Simulation summary

Compound  Space group  Theory  Result  observed
ordered CdSe0.5Te0.5  R3m  DFT-PBEsol  shear modulus (Hill average) 14.55 GPa; Young's modulus (Hill average) 39.48 GPa; elastic constant C11 69.70 GPa; elastic constant C12 35.72 GPa; elastic constant C13 32.35 GPa  -
TaNb5C5  Cm  PET-OMat-S (machine-learned potential)  shear modulus (Hill average) 145.6 GPa; Young's modulus (Hill average) 362.1 GPa  -
K2NbSbO6  Fm-3m  SevenNet-0 (machine-learned potential)  shear modulus (Hill average) 101.7 GPa; Young's modulus (Hill average) 249.3 GPa; Poisson's ratio (Hill average) 0.226; longitudinal speed of sound in a polycrystal 7.670 km/s; transverse speed of sound in a polycrystal 4.563 km/s; elastic Debye temperature 636.0 K  -
TiSiC2  P3m1  DFT-PBEsol  shear modulus (Hill average) 75.32 GPa; Young's modulus (Hill average) 199.6 GPa; elastic constant C11 339.4 GPa; elastic constant C12 119.8 GPa; elastic constant C13 114.7 GPa  -
wurtzite ZnS  P63mc  DFT (LDA)  shear modulus (Hill average) 36.66 GPa; Young's modulus (Hill average) 96.36 GPa; elastic constant C11 137.8 GPa; elastic constant C12 65.82 GPa; elastic constant C13 51.84 GPa  shear modulus = 33.3 GPa (single crystal), Young's modulus = 87.3 GPa (single crystal), C11 = 122 GPa (single crystal, ultrasonic), C12 = 59 GPa (single crystal, ultrasonic), C13 = 50.9 GPa
1T-HfSe2  P-3m1  PBE+D3(BJ)  shear modulus (Hill average) 27.48 GPa; Young's modulus (Hill average) 66.15 GPa; elastic constant C11 120.6 GPa; elastic constant C12 23.37 GPa; elastic constant C13 9.09 GPa  -
HgCd3S3Se  P3m1  PET-OMat-S+D3(BJ) (machine-learned potential)  shear modulus (Hill average) 15.54 GPa; Young's modulus (Hill average) 42.62 GPa; elastic constant C11 76.96 GPa; elastic constant C12 47.72 GPa; elastic constant C13 40.25 GPa; elastic constant C33 87.12 GPa  -
CrNbC2  R-3m  SevenNet-0 (machine-learned potential)  shear modulus (Hill average) 90.28 GPa; Young's modulus (Hill average) 241.6 GPa; elastic constant C11 379.3 GPa; elastic constant C12 211.2 GPa; elastic constant C13 188.6 GPa; elastic constant C33 316.2 GPa  -
ZnHgSTe  R3m  Stillinger-Weber (force field)  shear modulus (Hill average) 23.78 GPa; Young's modulus (Hill average) 63.55 GPa; elastic constant C11 99.62 GPa; elastic constant C12 49.74 GPa; elastic constant C13 45.19 GPa; elastic constant C33 102.1 GPa  -
elpasolite Cs2NaYCl6  -  vdW-DF2  shear modulus (Hill average) 12.87 GPa; Young's modulus (Hill average) 32.72 GPa; elastic constant C11 45.60 GPa; elastic constant C12 12.93 GPa; elastic constant C44 10.97 GPa  -
CdIn2S4  I-4  DFT-r2SCAN  shear modulus (Hill average) 16.16 GPa; Young's modulus (Hill average) 41.55 GPa; elastic constant C11 42.37 GPa; elastic constant C12 25.79 GPa; elastic constant C13 27.02 GPa  -
ordered GaAs0.5Sb0.5  Pmn2_1  PET-OMat-S (machine-learned potential)  shear modulus (Hill average) 32.99 GPa; Young's modulus (Hill average) 81.40 GPa; Poisson's ratio (Hill average) 0.234; Vickers hardness (empirical estimate) 4.981 GPa; longitudinal speed of sound in a polycrystal 4.268 km/s; transverse speed of sound in a polycrystal 2.516 km/s  -